* ordered Ba0.5Sr0.5HfO3 in P4/mmm: revPBE (remark: doubtful: it includes the strain energy of another functional's geometry) formation energy from the elements -3.3 eV per atom
* ScVZn2 in P4/mmm, spins ferromagnetic: DFT-LDA spin polarization near the Fermi level 4.59 %
* Nb in Im-3m: revPBE density of electronic states g(E) within roughly 0.2 eV on either side of the Fermi level 1.567 states/eV per atom, mean magnitude of the group velocity on the Fermi surface 5.443 10⁵ m/s
* MnTe in Fm-3m: GGA-PBEsol ΘD (elastic) 256.3 K [experimental value: MnTe (P63/mmc): Debye temperature = 166 K (calorimetric, from heat capacity at 80 to 100 K)]
* CdCuCl4 in I-4: MACE-MPA-0 (machine-learned potential) B0 8 GPa
* ordered Na0.5Li0.5AlO2 in C2221: GGA-PBEsol lowest ω_opt(Γ) (< 0 if imaginary) 87.08 cm^-1
* TlInS3 in R3m, +2% biaxial strain parallel to (0001), zero out-of-plane strain: r²SCAN+rVV10 theoretical Eg (direct) 0.686 eV
* ilmenite NaSbO3: GGA-PBEsol volume per atom 13 Å³/atom [experimental value: volume = 12.92 Å³/atom (diffraction)]
* ordered VWSn0.25Si0.75 in P-43m, using the V4Co4SnSi3 cell parameters: GGA-PBE average nearest-neighbor distance 2.350 angstrom, W-site bond length averaged over the 8 nearest neighbours 2.392 angstrom
* InGaSe2 in P-6m2: PBE+D3(BJ) formation energy from the elements -0.5 eV per atom
* ordered CsSrCl1.5Br1.5 in P-4m2: PET-OMAD-S (machine-learned potential) (remark: without LO-TO splitting) highest Γ-point phonon frequency 251 cm^-1
* MnAu2 in I4/mmm, +0.8% biaxial strain in the (001) plane: vdW-DF-cx density of electronic states g(E) within roughly 0.2 eV on either side of the Fermi level 0.312 states/eV per atom, mean magnitude of the group velocity on the Fermi surface 8.136 10⁵ m/s, spin polarization near the Fermi level -3.54 %, largest atomic spin magnetic moment 3.847 Bohr magnetons, E_strain 1.135 meV per atom, mean in-plane stress (negative in compression) 1.441 GPa [experimental value: unstrained MnAu2 (tetragonal, I4/mmm): ordered moment = 3.04 μB (for Mn, 290 K)]
* Cs2Fe5Sb4 in Cmcm: GGA-PBE formation energy from the elements 0.1 eV per atom
* ordered Mg0.75Zn0.25O in Pm-3m: r²SCAN+rVV10 volume per atom 9 Å³/atom
* TaWCo6 in P4/mmm: DFT-LDA density of electronic states g(E) within roughly 0.2 eV on either side of the Fermi level 0.929 states/eV per atom, largest atomic spin magnetic moment 0.000 Bohr magnetons
* ordered Ta0.25Nb0.75P in Pmm2: GGA-PBEsol (remark: doubtful) formation energy from the elements -0.8 eV per atom
* ordered Hf0.5Zr0.5GeO4 in I-4, ε_biax = -0.75% in the (001) plane: SevenNet-0 (machine-learned potential) volume per atom 11 Å³/atom
* CdMg3S3Te in P3m1, +2% biaxial strain in the (0001) plane: DFT-LDA theoretical bandgap energy 0.9 eV
* Pd3Al in Pm-3m: EAM (force field) volume per atom 15 Å³/atom
* CdIn2Se4 in I-42m: GGA-PBE formation energy from the elements -0.6 eV per atom
* WSeTe in P-3m1, P-3m1 chemical order, 14% hetero-pairs: r²SCAN theoretical bandgap energy 0.2 eV
* InGa5N6 in Cm, +1% uniaxial strain parallel to [100]: PBE0@PBE theoretical bandgap energy 3.0 eV
* In2WO6 in P42/mnm, ε_biax = +2% in the (001) plane: PET-MAD-S 1.6 (machine-learned potential) E_strain 9.338 meV per atom, mean in-plane stress (negative in compression) 5.921 GPa
* Co4GaGe3 in R3: optB88-vdW density of electronic states g(E) within roughly 0.2 eV on either side of the Fermi level 0.717 states/eV per atom, spin polarization near the Fermi level -49.74 %, largest atomic spin magnetic moment 0.272 Bohr magnetons